DFT results

| crystal | space group | case | measured | functional | remark | result |
|---|---|---|---|---|---|---|
| YZnSn | P63/mmc | +0.5% biaxial strain in the (0001) plane | - | r²SCAN | doubtful: the k-mesh, or the interpolation on it, may be too coarse | unit-cell edge length c 7.477 Å; shortest Y–neighbor distance in the first coordination shell 3.236 Å; largest Y–ligand distance in the first coordination shell 3.236 Å; perpendicular strain ε⊥ along the (0001) normal -0.695 % |
| CaSb | P63/mmc | +4.5% biaxial strain in the (0001) plane | - | r²SCAN | doubtful: the k-mesh, or the interpolation on it, may be too coarse | unit-cell edge length c 6.368 Å; density 3.888 g/cm³; average nearest-neighbor distance 3.242 Å; shortest Ca–neighbor distance in the first coordination shell 3.300 Å; largest Ca–ligand distance in the first coordination shell 3.300 Å; perpendicular strain ε⊥ along the (0001) normal -2.992 % |
| carbon dioxide | P42/mnm | at 0.5 GPa | CO2 (solid, Pa-3) at ambient pressure: density 1.56 g/cm³ (solid) | HSE06+D3 | - | unit-cell edge length c 4.743 Å; density 1.704 g/cm³; average nearest-neighbor distance 1.162 Å; shortest O–neighbor distance in the first coordination shell 1.162 Å; largest O–ligand distance in the first coordination shell 1.162 Å; ΔV/V0 -5.680 % |
| Mn6ZnSnN2 | P4/mmm | +1% uniaxial strain along [100] | - | r²SCAN | - | unit-cell edge length c 8.058 Å; density 6.847 g/cm³; average nearest-neighbor distance 2.170 Å; shortest N–neighbor distance in the first coordination shell 1.983 Å; largest N–ligand distance in the first coordination shell 2.046 Å; average strain perpendicular to the loading direction -0.257 % |
| LiCo2IO6 | R3 | +1.5% biaxial strain in the (10-10) plane | - | HSE06 | - | unit-cell edge length c 13.03 Å; density 5.818 g/cm³; average nearest-neighbor distance 1.939 Å; shortest Li–neighbor distance in the first coordination shell 2.156 Å; largest Li–ligand distance in the first coordination shell 2.216 Å; perpendicular strain ε⊥ along the (10-10) normal -1.113 % |
| CaCu5-type YCo5 | - | -1% uniaxial strain along [11-20] | unstrained YCo5 (CaCu5 type, P6/mmm): a = 4.947, c = 3.976 Å (powder, 293 K, graphical interpolation, not corrected for refraction, X-ray diffraction), density 7.58 g/cm³ | GGA-PBEsol | - | unit-cell edge length c 3.900 Å; density 8.132 g/cm³; average nearest-neighbor distance 2.456 Å; shortest Co–neighbor distance in the first coordination shell 2.388 Å; largest Co–ligand distance in the first coordination shell 2.417 Å; average strain perpendicular to the loading direction 0.341 % |
| BeMg3S2Se2 | R3m | -2.25% biaxial strain in the (10-10) plane | - | HSE06 | - | unit-cell edge length c 38.60 Å; density 2.784 g/cm³; average nearest-neighbor distance 2.331 Å; shortest Mg–neighbor distance in the first coordination shell 2.412 Å; largest Mg–ligand distance in the first coordination shell 2.535 Å; perpendicular strain ε⊥ along the (10-10) normal 7.028 % |
| SrAgAl3Ga3 | P4mm | -1.5% biaxial strain in the (100) plane | - | r²SCAN | - | unit-cell edge length c 7.910 Å; density 5.051 g/cm³; average nearest-neighbor distance 2.667 Å; shortest Ag–neighbor distance in the first coordination shell 2.585 Å; largest Ag–ligand distance in the first coordination shell 2.669 Å; perpendicular strain ε⊥ along the (100) normal 1.192 % |
| zinc telluride | P6422 | -3% biaxial strain in the (10-10) plane | unstrained ZnTe (zincblende, F-43m): density 5.6 g/cm³ (300 K) | HSE06 | - | unit-cell edge length c 9.434 Å; density 6.374 g/cm³; average nearest-neighbor distance 2.652 Å; shortest Zn–neighbor distance in the first coordination shell 2.640 Å; largest Zn–ligand distance in the first coordination shell 2.681 Å; perpendicular strain ε⊥ along the (10-10) normal 2.343 % |
| Sr2Pt4Si3 | I-4m2 | -1% biaxial strain in the (100) plane | - | r²SCAN | - | unit-cell edge length c 19.90 Å; density 9.922 g/cm³; average nearest-neighbor distance 2.587 Å; shortest Si–neighbor distance in the first coordination shell 2.380 Å; largest Si–ligand distance in the first coordination shell 2.556 Å; perpendicular strain ε⊥ along the (100) normal 1.164 % |
| tetragonal calcium titanate | I4/mcm | +2.4% uniaxial strain along [100] | unstrained CaTiO3 (orthorhombic, Pnma): density 4.1 g/cm³; unstrained CaTiO3 (tetragonal, I4/mcm): a = 5.498, c = 7.783 Å (high-temperature phase, between 1498 and 1634 K) | HSE06 | - | unit-cell edge length c 7.710 Å; density 3.998 g/cm³; average nearest-neighbor distance 2.040 Å; shortest Ca–neighbor distance in the first coordination shell 2.445 Å; largest Ca–ligand distance in the first coordination shell 2.745 Å; average strain perpendicular to the loading direction -0.539 % |
| NiRu7 | P-6m2 | -1.5% biaxial strain in the (10-10) plane | - | r²SCAN | - | unit-cell edge length c 4.170 Å; density 12.24 g/cm³; average nearest-neighbor distance 2.581 Å; shortest Ru–neighbor distance in the first coordination shell 2.562 Å; largest Ru–ligand distance in the first coordination shell 2.799 Å; perpendicular strain ε⊥ along the (10-10) normal 1.207 % |
| Sc2FeVO6 | R3 | -0.8% biaxial strain in the (0001) plane | - | r²SCAN | doubtful: the run may have ended in a false, metastable or unconverged electronic or spin state | unit-cell edge length c 13.99 Å; density 4.532 g/cm³; average nearest-neighbor distance 1.978 Å; shortest O–neighbor distance in the first coordination shell 1.953 Å; largest O–ligand distance in the first coordination shell 2.180 Å; perpendicular strain ε⊥ along the (0001) normal 0.277 % |
| As2SSe2 | R-3m | -1.2% uniaxial strain along [11-20] | - | HSE06+D3 | - | unit-cell edge length c 27.96 Å; density 5.188 g/cm³; average nearest-neighbor distance 2.593 Å; shortest Se–neighbor distance in the first coordination shell 2.573 Å; largest Se–ligand distance in the first coordination shell 2.586 Å; average strain perpendicular to the loading direction 0.325 % |
| Sc4ZrN5 | I4/m | +1% biaxial strain in the (100) plane | - | r²SCAN | - | unit-cell edge length c 4.555 Å; density 4.856 g/cm³; average nearest-neighbor distance 2.242 Å; shortest N–neighbor distance in the first coordination shell 2.237 Å; largest N–ligand distance in the first coordination shell 2.289 Å; perpendicular strain ε⊥ along the (100) normal -0.472 % |
| C2H6N10O2 | P-1 | at 1.5 GPa | C2H6N10O2 (P-1): a = 4.75, b = 5.893, c = 6.704 Å (single crystal, 153.15 K, single-crystal X-ray diffraction, on the paper's own axes) | HSE06+D3 | doubtful: two programs disagree under rVV10 | unit-cell edge length c 6.597 Å; ΔV/V0 -7.686 % |